Calculated properties

AsFeO₆Y (space group P4₂/mmc, No. 131) was studied in r²SCAN+U+rVV10, where its heat of formation equals -1.9 eV per atom.

Within r²SCAN+rVV10, BiIrO₅Y (space group P1̄, No. 2) is found to have a calculated smallest direct band-gap energy Eg,dir of 0.27 eV.

Within r²SCAN+rVV10, SeTe₂V₃ (space group C2/m, No. 12) is found to have a maximum local magnetic moment of 2.47 μ_B, a magnetization of 0.00 T and an energy gain of the FM state over the most stable alternative spin configuration of -187 meV per magnetic atom.

Within HSE06, Al₂O₄V (space group Imma, No. 74) is found to have a heat of formation of -2.9 eV per atom.

Within r2SCAN, CsCuFe2Se4 (space group P2) is found to have a mean atomic volume of 30 Å3/atom.

Within r2SCAN, Co₃Ga₂RhV₂ (space group Pn3̄m, No. 224) is found to have a K0 of 211 GPa.

Within r²SCAN+rVV10, Ge₂Te (space group Pmma, No. 51) is found to have a magnetic moment of 0.0 μB/atom.

Within r2SCAN, BW₄Y (space group P6/mmm, No. 191) is found to have a mean atomic volume of 17 Å3/atom.

Within r2SCAN, C₂V₃ (space group C2/m, No. 12) is found to have a heat of formation of -0.6 eV per atom.

Mg₅O₈V₃ (space group Cmcm, No. 63) was studied in r²SCAN+U, where its heat of formation equals -2.7 eV per atom.

Cd₄CsFe₅S₁₂ (space group P1, No. 1) was studied in r2SCAN, where its maximum local magnetic moment equals 3.52 μ_B, its magnetization equals 0.00 T and its energy gain of the FM state over the most stable alternative spin configuration equals -332 meV per magnetic atom.

Within r²SCAN+U+rVV10, Cr₂O₅Sn (space group C2/c, No. 15) is found to have a heat of formation of -2.2 eV per atom.

Within HSE06, CdFrNdPo₃ (space group Cmcm, No. 63) (remark: 4f levels left out) is found to have a calculated smallest direct band-gap energy Eg,dir of 1.52 eV.

Within r2SCAN, CuSi3 (space group Cmcm) is found to have a magnetic moment of 0.0 μB/atom.

Within a fit to the RPA's screening (on r²SCAN's bands), BaO₆SrTaY (space group P4₂/n, No. 86) is found to have a screening parameter μ of 1.39 Å⁻¹.

Within r2SCAN, Pt₂Ti (space group P2₁/m, No. 11) is found to have a heat of formation of -0.9 eV per atom.

Within r2SCAN, Mg₅N₈Ta₃ (space group R3̄m, No. 166) is found to have a calculated electronic band gap of 0.0 eV.

Within HSE06, Bi2Se3 (space group C2/m) is found to have a calculated electronic band gap of 0.8 eV. As measured, Bi2Se3 (trigonal layered, R-3m) has a band gap of 0.2 eV (optical measurement).

Within r²SCAN+U, CuSiO₃ (copper(II) metasilicate) (space group C2/c, No. 15) is found to have a magnetic moment of 0.0 μB/atom.

Ca7Pm5Tl2Sn2N4 (space group P2/m) was studied in r²SCAN+rVV10, where its shear modulus equals 50.8 GPa and its Young's modulus (Y) equals 122 GPa.

Within r²SCAN+U, Fe₂Li₃O₅ (space group P1̄, No. 2) is found to have a maximum local magnetic moment of 3.87 μ_B, a magnetization of 0.00 T and an energy gain of the FM state over the most stable alternative spin configuration of -109 meV per magnetic atom.

Fe₃O₄ (triiron tetraoxide) (space group Pmma, No. 51) was studied in r²SCAN+U, where its volumetric mass density equals 4.99 g cm⁻³ and its formation energy ΔEcp relative to the most competing phases equals 42 meV atom⁻¹. When Fe3O4 (cubic, Fd-3m) is measured, the density is 5180 kg/m³ (293 K).

Ca₅Ge₇O₂₈TeZr₃ (space group P2/m, No. 10) was studied in r²SCAN, harmonic, where its r2SCAN frequency of the lowest optical mode at Γ (negative values denote imaginary frequencies) equals -86 cm⁻¹, its highest Γ-point phonon frequency without LO-TO splitting (r2SCAN) equals 838 cm⁻¹, its r2SCAN minimum phonon frequency ω_min over cell-doubling modes (< 0 if imaginary) equals -82 cm⁻¹, its largest imaginary phonon frequency (r2SCAN, given as negative, 0 if none) equals -86 cm⁻¹ and its highest lattice vibrational frequency from the r2SCAN meta-GGA equals 844 cm⁻¹.

Within r2SCAN, C₅Ca₂Co₅Lu₃ (space group P4₂, No. 77) is found to have a mean atomic volume of 15 Å3/atom.